Simulation summary

Cs$_{3}$K$_{3}$H$_{4}$F$_{2}$ (No. 5)
functional: r2SCAN
lattice constant a: 7.277 Å
lattice constant b: 12.63 Å
lattice constant c: 7.237 Å
density: 2.981 g/cm³
mean distance to the nearest neighbour: 2.785 Å
β of the conventional cell: 110.8 °

Na4NiO4 (C2/m)
functional: r2SCAN
volume: 12.8 Å³/atom

Ti$_{4}$Mn$_{2}$Rh$_{4}$Au$_{2}$Al$_{3}$Ga (No. 42), -1.5% uniaxial strain along [010]
functional: HSEsol
density of states within about 0.4 eV of the Fermi level: 0.267 states/eV per atom

Hf$_{4}$PbC$_{2}$As (No. 187)
functional: PET-OMat-S (machine-learned potential)
volume: 17.0 Å³/atom

DyAgCu$_{4}$ (No. 216)
functional: PBEsol
density of states within about 0.2 eV of the Fermi level: 1.446 states/eV per atom
spin polarisation near the Fermi level: -60.91 %
largest spin moment on one atom: 4.766 μB

Y$_{3}$ZrRh$_{4}$ (No. 123), -1% biaxial strain in the (001) plane
functional: r2SCAN
remark: doubtful
energy relative to the unstrained cell: 3.104 meV/atom

C$_{7}$H$_{13}$Cl$_{2}$N (No. 19)
functional: PBEsol+D3
volume: 8.7 Å³/atom
experiment: volume = 9.96 Å³/atom (293 K, diffraction)

Ti$_{3}$Ru (No. 123)
functional: WC
remark: doubtful: it includes the strain energy of another functional's geometry
energy relative to the Immm structure: 45.32 meV/atom

LaCu2Si (Cmcm)
functional: PET-OMAD-S (machine-learned potential)
shear modulus (Hill average): 38.28 GPa
Young's modulus (Hill average): 100.3 GPa
Poisson's ratio (Hill average): 0.310
longitudinal speed of sound in a polycrystal: 4.496 km/s
transverse speed of sound in a polycrystal: 2.358 km/s
elastic Debye temperature: 301.1 K

PdNiCu$_{3}$ (No. 15)
functional: HSE12
density of states within about 0.2 eV of the Fermi level: 0.283 states/eV per atom

C$_{6}$H$_{2}$Br$_{4}$ (No. 14), on the lattice of C6H2Cl4
functional: rVV10
mean distance to the nearest neighbour: 1.462 Å
mean distance from the Br site to its first shell of neighbours: 1.907 Å

TaMoCo$_{3}$Al$_{3}$ (No. 25)
functional: r2SCAN
remark: doubtful
orbital moment of the most magnetic element: 0.066 μB